r2SCAN gives ZrTiSi2O8 (Pmma) (2/2 superlattice) a m_h* (harmonic average over directions) of 2.140 m0.
r2SCAN gives NiHgGa (P42/mmc) a formation energy of -0.03 eV per atom.
In the lab, GaN (P63mc) shows a C44 of 105 GPa (wurtzite), a Poisson's ratio of 0.183 (298 K), a microindentation hardness of 10.2 GPa (wurtzite), a longitudinal speed of sound of 8 km/s (wurtzite), a transverse speed of sound of 4.44 km/s (from the single-crystal elastic constants) and a Debye temperature of 600 K (wurtzite). HSE06 gives wurtzite GaN a C44 of 101.0 GPa, a Poisson's ratio (Voigt–Reuss–Hill average) of 0.250, a H_V (empirical estimate) of 17.67 GPa, a longitudinal sound speed in the polycrystalline material of 7.582 km s⁻¹, a polycrystalline transverse sound velocity of 4.375 km s⁻¹ and a Debye characteristic temperature from elastic data of 643.1 K.
r2SCAN predicts that Rb2CuAuC4 (P4/mmm) (1/1 superlattice) has an absorption edge at α = 10 μm⁻¹ of 2.338 eV, a n(193 nm) of 1.474 and an optical constant k at λ = 193 nm of 0.454.
r2SCAN gives TiNi2SiGe (P4/mmm) (2/2 superlattice) a theoretical density of 6.641 g cm⁻³, a mean nearest-neighbor separation of 2.364 Å, an a of 3.632 Å, a lattice constant c of 10.08 Å, an average distance from Si to its 5 nearest neighbors of 2.236 Å and an average distance from Ge to its 5 nearest neighbors of 2.325 Å.
r2SCAN predicts that Ti2Al3Pt3 (R-3m) (2/2 superlattice) (remark: doubtful: the average over energy may be far from the value at the Fermi level itself, and can even change the other way) has a D(E) averaged from about 0.4 eV below to about 0.4 eV above E_F of 0.595 states/eV per atom.
SevenNet-0+D3(BJ) (machine-learned potential) predicts that Ga2AlInSe2S2 (P3m1) (1/1 superlattice) has a volume of 24.0 Å3/atom.
r2SCAN+SOC predicts that CuPtAl3 (P2/c) (2/2 superlattice) has a calculated band gap of 0.00 eV.
As measured, AlN (4-coordinated, P63mc) has a bulk modulus of 194 GPa. PET-MAD-S 1.6 (machine-learned potential) gives AlN (F-43m) a compression modulus of 192 GPa.
PBEsol gives CuAl4 (C2/m) a D(E) averaged from about 0.4 eV below to about 0.4 eV above E_F of 0.358 states/eV per atom.
SCAN predicts that Sb3TeS (P2/c) (2/2 superlattice) (remark: doubtful: it includes the strain energy of another functional's geometry) has a formation energy of -0.05 eV per atom.
PET-MAD-S 1.6 (machine-learned potential) gives Pt6AlGa (Fm-3m) (1/1 superlattice) a volume of 14.9 Å3/atom.